We ran DFT (r2SCAN) on Ta5Pt [C2/m] and found that its length of lattice vector a is 10.25 angstrom, its b is 3.372 angstrom, its length of lattice vector c is 6.401 angstrom, its density is 17.44 g/cm3, its average nearest-neighbor distance is 2.820 angstrom and its conventional-cell β is 108.8 deg. We ran HSE12 on WC-type niobium(III) nitride and found that its calculated band gap E_g is 0.0 eV. When NbN (Fm-3m) is measured, the band gap is 0 eV (a metal, no gap).